Within DFT (r2SCAN), Cs2NiTe2 in Immm is found to have a clamped-ion permittivity ε∞ computed with the r2SCAN functional of 6.56.
Within DFT (r2SCAN), SrAu2S2 in I4_1/amd, No. 141 is found to have a clamped-ion permittivity ε∞ computed with the r2SCAN functional of 6.45.
Within DFT (r2SCAN), Li4Pt5O12 in P-1, No. 2 is found to have a clamped-ion permittivity ε∞ computed with the r2SCAN functional of 5.41.
NaAgS in Cmcm, No. 63 was studied in DFT (r2SCAN), where its clamped-ion permittivity ε∞ computed with the r2SCAN functional equals 5.51.
potassium metaarsenate in Pbcn, No. 60 was studied in DFT (r2SCAN), where its clamped-ion permittivity ε∞ computed with the r2SCAN functional equals 2.62.
Within DFT (r2SCAN), BeO in Fm-3m is found to have a clamped-ion permittivity ε∞ computed with the r2SCAN functional of 3.46. In experiments on BeO (alpha, P63mc), the electronic permittivity is 3 (300 K, approximate).
LuHf2TaO8 in Fmm2, No. 42 was studied in DFT (r2SCAN), where its clamped-ion permittivity ε∞ computed with the r2SCAN functional equals 4.60.
KTlF4 in I4_1/a, No. 88 was studied in DFT (r2SCAN), where its clamped-ion permittivity ε∞ computed with the r2SCAN functional equals 2.56.
Rb2SrHfO4 in P2/c, No. 13 was studied in DFT (r2SCAN), where its clamped-ion permittivity ε∞ computed with the r2SCAN functional equals 3.39.
orthorhombic perovskite potassium calcium chloride was studied in DFT (r2SCAN), where its clamped-ion permittivity ε∞ computed with the r2SCAN functional equals 2.53.
Li2HgGeSe4 in Pc, No. 7 was studied in DFT (r2SCAN), where its clamped-ion permittivity ε∞ computed with the r2SCAN functional equals 5.92.
B4O5F2 in Pna2_1, No. 33 was studied in DFT (r2SCAN), where its clamped-ion permittivity ε∞ computed with the r2SCAN functional equals 2.48.
Bi3O4I in P4/mmm, No. 123 was studied in DFT (r2SCAN), where its clamped-ion permittivity ε∞ computed with the r2SCAN functional equals 6.65.
Within DFT (r2SCAN), RaZrS3 in Pm-3m, No. 221 is found to have a clamped-ion permittivity ε∞ computed with the r2SCAN functional of 8.48.
tin selenide in R3m, No. 160 was studied in DFT (r2SCAN), where its clamped-ion permittivity ε∞ computed with the r2SCAN functional equals 45.33. Experimentally, SnSe (Pnma) has an electronic permittivity of 16 (single crystal, along c, 295 K, far-infrared reflectance).
Within DFT (r2SCAN), LuMoO4(OH) in C2/c, No. 15 is found to have a clamped-ion permittivity ε∞ computed with the r2SCAN functional of 2.88.